Calculated properties

formula  space group  system  theory  remark  result  expt.
W2Ta2Se5Te3  #156  under biaxial strain of -0.75% in the (0001) plane  DFT (r2SCAN)  doubtful: the average over energy may be far from the value at the Fermi level itself, and can even change the other way  density of electronic states g(E) within roughly 0.4 eV on either side of the Fermi level 0.429 states/eV per atom  -
LiNbO3  C2/m  -2.25% biaxial strain in the (010) plane  DFT (LDA)  doubtful  electron effective mass m* 1.41 mₑ  -
CaB6 (calcium hexaboride)  #221  -  PET-OMAD-S (machine-learned potential)  without LO-TO splitting  highest optical phonon frequency at Γ 1257 cm^-1  highest zone-centre phonon 1291 cm⁻¹ (13 K, Raman scattering)
MnCoPd3Fe3  Pmm2  -  DFT-PBE  -  atomic volume 13.6 Å^3/atom  -
NiFeB2  #38  [001]–[010] shear strain: +0.75%  vdW-DF2  -  density of electronic states g(E) within roughly 0.2 eV on either side of the Fermi level 0.374 states/eV per atom; average v_F 3.578 10⁵ m/s; spin polarization ratio near the Fermi energy 12.61 %; maximum spin magnetic moment on a single atom 1.186 μB  -
double perovskite CaBa2TeO6  -  under 3 GPa  DFT-PBEsol  doubtful  static relative permittivity 16.8  -
β-silicon nitride  -  +2.25% equibiaxial strain in (11-20), other strain components zero  MACE-MPA-0 (machine-learned potential)  -  ΔE vs. the undeformed cell 18.01 meV/atom; mean in-plane stress σ_∥ (positive = tensile) 11.46 GPa  -
Ga2Se3 (digallium triselenide)  #178  under 1.5 GPa  HSE06@PBE  -  theoretical direct gap E_g,dir 2.234 eV  Ga2Se3 (α, sphalerite, F-43m) at ambient pressure: smallest direct gap 2.1 eV
SnC  Fm-3m  -  DFT-PBE  -  bulk modulus 121 GPa  -
ZrHf3O8  #115  -  DFT (LDA)  -  unit cell dimension a 3.536 Å; unit-cell parameter c 10.18 Å; mass per unit volume 9.844 g/cm3; mean nearest-neighbour (NN) spacing 2.054 Å  -
α-Ti  P63/mmc  -  DFT (r2SCAN)  -  atomic volume 17.3 Å^3/atom  volume 17.66 Å³/atom (diffraction)
ZrHf2C3  #12  -  DFT (r2SCAN)  -  mass per unit volume 10.59 g/cm3; mean nearest-neighbour (NN) spacing 2.325 Å  -